Formula, Space group, System, Functional, Remark, Result, experiment
thallium bismuth sulfide (TlBiS2), No. 160, keeping the TlBiSe2 lattice, DFT (PBEsol), without LO-TO splitting, maximum zone-center phonon frequency (no LO-TO splitting) 224 cm^-1, -
NaLiClI, Cc, -, DFT (PBEsol), -, highest Γ-point phonon frequency of the simulation cell 373.2 cm^-1; energy relative to the composition-weighted average of Li2ClI and Na2ClI in their I-42d forms -4.597 meV/atom, -
PbAuPr, No. 186, -, PBEsol+SOC, -, magnetization M 0.71 μB per atom, -
P2SSe2, No. 166, keeping the As2SSe2 lattice, M06-SX, -, calculated smallest valence-to-conduction band gap at the same k-point 1.073 eV, -
zinc-blende SnC, F-43m, -, MS0, -, average volume per atom 16.2 Å³/atom, -
Ir2Na, No. 227, -, optB88-vdW, -, ΔHf 0.29 eV atom⁻¹, -
In3RhIrTi3, No. 174, -, r2SCAN meta-GGA, doubtful, ρ(300 K) 60.3 μΩ·cm, -
MoPt2-type Ni2Cr, -, -, r2SCAN meta-GGA, -, ΔHf 0.12 eV atom⁻¹, -
wurtzite gallium(III) phosphide, -, "(10-10) biaxial strain, ε = +0.75%", DFT-LDA, -, average volume per atom 19.9 Å³/atom, unstrained GaP (F-43m): volume 20.24 Å³/atom (diffraction)
GaInSb2O8, No. 2, -, r2SCAN meta-GGA, -, average nearest-neighbor distance around In (CN = 6) 2.140 Å, -
B5N4As, No. 82, -, DFT (PBEsol), doubtful, conduction-band effective mass 0.34 mₑ, -
InSc2N3, No. 71, uniaxial strain ∥ [100]: +3%, DFT (PBEsol), -, average volume per atom 11.8 Å³/atom, -
CdMgC2N4, No. 166, superlattice with 1/1 periodicity, PET-OMat-S (machine-learned potential), -, bulk modulus B0 93 GPa, -
PtO2F2, No. 2, -, rVV10, -, bulk modulus B0 36 GPa, -
Ga2TiMg, No. 123, -, DFT (PBEsol), -, single-crystal elastic constant C13 59.78 GPa; single-crystal elastic constant C33 177.4 GPa; single-crystal elastic constant C44 69.12 GPa; polycrystalline Poisson's ratio ν (Hill average) 0.211; longitudinal wave speed cL in a polycrystal 5.742 km/s; polycrystalline transverse sound velocity 3.475 km/s, -
ZnN6, No. 14, "(100) biaxial strain, ε = +0.5%", DFT-LDA, -, calculated band gap 3.45 eV, -
Al2PSb, R3m, at 4 GPa, PET-MAD-S 1.6+D3(BJ) (machine-learned potential), -, "isotropic average of the lattice thermal conductivity tensor at 300 K 32.09 W m⁻¹ K⁻¹; phonon thermal conductivity κph in the plane normal to c at 300 K 34.14 W m⁻¹ K⁻¹; c-axis κ_lat at 300 K 27.99 W m⁻¹ K⁻¹; κl,avg (300 K, no isotope scattering) 32.54 W m⁻¹ K⁻¹", -
AlIn4P4Sb, No. 44, uniaxial strain ∥ [010]: +1.5%, DFT (PBEsol), -, lowest zone-center optical phonon frequency (negative if imaginary) 35.13 cm^-1, -
Cd4MgS2Te3, No. 160, -, DFT (PBEsol), -, bulk modulus B0 46 GPa, -
CuV3, No. 65, -, DFT-LDA, -, lowest zone-center optical phonon frequency (negative if imaginary) 95.43 cm^-1, -
Ga2Ag2SSe3, No. 5, "(001) biaxial strain, ε = +1.6%", N12, without LO-TO splitting, maximum zone-center phonon frequency (no LO-TO splitting) 322 cm^-1, -
In2Co2Sr, No. 139, -, BEEF-vdW, -, lowest zone-center optical phonon frequency (negative if imaginary) 97.35 cm^-1, -
ZnMg2O3, No. 129, -, AM05, -, average volume per atom 9.6 Å³/atom, -
aluminium niobate (AlNbO4), No. 13, -, MACE-MPA-0+D3(BJ) (machine-learned potential), -, lowest zone-center optical phonon frequency (negative if imaginary) 143.1 cm^-1, -